First-principles data

When a (10-10)-oriented SrSiV₂O₈ surface in P-3 (9.2 Å slab) is calculated with DFT (r2SCAN), the ionization potential is 8.7 eV.

When a (100)-oriented slab of Mg₄PdAl (approximately 10 Å thick) is calculated with rev-vdW-DF2 (remark: doubtful), the density of states N(E) averaged over approximately E_F ± 0.2 eV is 0.451 states/eV per atom.

We ran PBEsol0 on Al₂Ge₂O₇ in C2/c and found that its calculated band-gap energy is 6.2 eV.

When PbCGe₂Si₆ in Cm is calculated with DFT (LDA) (remark: doubtful: it includes the strain energy of another functional's geometry), the enthalpy of mixing ΔH_mix from the Imm2 end members CGeSi₃ and PbGeSi₃ is 67.48 meV/atom.

When a free-standing 2D crystal of WMoSe₂Te₂ in Cm (layer count 3) is calculated with r2SCAN-L (remark: doubtful), the ionization potential is 4.9 eV.

We ran DFT (LDA) on O at the N position (O_N) (site 1 of 5) in Ga₃Al₃N₅P in Cm (1 out of 15) (remark: doubtful: it includes the strain energy of another functional's geometry) and found that its substitution energy is -0.8 eV.

When a (10-11)-oriented 4H-Ag surface in P6₃/mmc (11.4 Å slab) is calculated with r2SCAN+D3(BJ), the E_surf is 1.4 J m⁻². Experimentally, Ag (phase not stated) has a mean surface energy of 1.12 J/m² (at melting point).

When In₃ZnGa₁₁P₁₅ in P1 is calculated with DFT (r2SCAN), the cell parameter a is 8.754 Å, the lattice parameter b is 8.779 Å and the cell length c is 10.33 Å.

We ran DD-PBE0 on MgZnV₂O₆ in Amm2 and found that its calculated band-gap energy is 4.5 eV.

When a sheet of In2SSeTe in Cm (1 layer) is calculated with HSE06+D3(BJ) (remark: doubtful), the ionization potential is 5.3 eV.

We ran HSE12 on a (0 1 0)-oriented Ba₂Sr₃Pd surface in Immm (11.9 Å slab) and found that its calculated band-gap energy is 0.0 eV.

We ran hybrid DFT (HSE06) on Cr at the vanadium position (Cr_V) in VRu₂Si in P4/mmm (1 out of 8) and found that its spin polarization around the Fermi energy is 87.72 % and its maximum atom-resolved spin moment is 3.239 μB.

We ran SevenNet-0 (machine-learned potential) on HfZn₃Al₂Ga in C2/m and found that its Hill shear modulus is 29.78 GPa, its VRH Young's modulus is 79.24 GPa, its highest Γ-point phonon frequency of the simulation cell is 292.2 cm^-1, its enthalpy of mixing ΔH_mix from the R-3m end members HfZn₃Ga₃ and HfZn₃Al₃ is -4.815 meV/atom, its Poisson's ratio (Hill) is 0.331 and its v_L (polycrystal) is 4.272 km/s.

When Ni in Fm-3m is calculated with DFT-PBEsol, the bulk modulus B_0 is 228 GPa. As measured, it has a bulk modulus of 187.6 GPa (0 K).

When the (100) surface of BeZnSe2 in Pmn21 (9.5 Å film) is calculated with HLE17, the ionization potential is 7.4 eV.

When TaW₄Mo in P2₁/m is calculated with r2SCAN+SOC, the density of states N(E) averaged over approximately E_F ± 0.4 eV is 0.371 states/eV per atom.

We ran r2SCAN+D3(BJ) on Ta2MoWS8 in Pmm2 and found that its mean atomic volume is 19 Å3/atom.

We ran HISS on a (1 0 0)-oriented KP surface in P2₁2₁2₁ (6.0 Å slab) and found that its calculated band-gap energy is 1.5 eV.

When In at the Sc position (In_Sc) (6-fold site) in Sc₈C₃NS₃ in R-3m (1 out of 16) is calculated with hybrid DFT (HSE06), the substitution energy is 4.2 eV.

When Sc₆Sb₅Se in C2/m is calculated with DFT (r2SCAN), the density of states N(E) averaged over approximately E_F ± 0.4 eV is 0.272 states/eV per atom.

When Sb substituting for Hf (15-fold site) in Hf5Si3 in P63/mcm (1 in 20) is calculated with DFT (r2SCAN), the cell parameter a is 7.864 Å, the cell length c is 5.513 Å, the average distance from the dopant site to its 15 nearest neighbors is 3.236 Å and the volumetric strain based on volume per atom is 0.651 %.

We ran HISS on a (0 1 0)-oriented CsHgBrI₂ surface in P2₁/m (10.1 Å slab) and found that its calculated band-gap energy is 3.7 eV.

When alpha-BiSeO₃Cl is calculated with mBEEF (remark: doubtful: it includes the strain energy of another functional's geometry), the formation energy from the elements is -1.1 eV per atom.

We ran hybrid DFT (HSE06) on substitutional Bi (Bi_In) in body-centered tetragonal In (1 out of 32) and found that its substitution energy is 0.1 eV.

We ran vdW-DF-cx on the (101) surface of V2MoO6 in P42/mnm (8.1 Å film) and found that its CBM depth below vacuum is 5.6 eV.

When Sn at the Al position (Sn_Al) in Sr₃Al₂Si₂ in C2/m (1 out of 10) is calculated with MS0 (remark: doubtful: it includes the strain energy of another functional's geometry), the substitution energy is 0.0 eV.

We ran AM05+U on Ba₂CuSi₂O₇ in P-42₁m and found that its total magnetic moment per atom is 0.1 Bohr magnetons per atom.

We ran SCAN+rVV10 on a (1 0 0)-oriented Rh₃Sn₄ surface in C2/m (6.3 Å slab) (remark: doubtful: it includes the strain energy of another functional's geometry) and found that its E_surf is 1.7 J m⁻².

We ran GW (G0W0@r2SCAN) on Ga at the Ta position (Ga_Ta) in β-TaNO in P2₁/c (1 out of 8) and found that its calculated maximum bandgap in the neighbourhood of the Fermi energy is 1.103 eV and its calculated occupied-unoccupied gap is 0.589 eV. In the lab, undoped TaNO (P21/c) shows a band gap of 2.5 eV.

When a neutral Pd-on-Sn antisite in PdSn2 in Fm-3m (24-atom cell, Sn-rich) is calculated with DFT-PBEsol, the defect formation energy is 1.6 eV.

We ran r2SCAN+SOC on Au at the Zn position (Au_Zn) in TiZnIn₂ in P4/mmm (1 out of 8) (remark: doubtful: it includes the strain energy of another functional's geometry) and found that its substitution energy is -0.6 eV.

We ran rev-vdW-DF2 on LuInI₆ in C2 and found that its harmonic mean of the directional hole effective masses is 1.052 m0.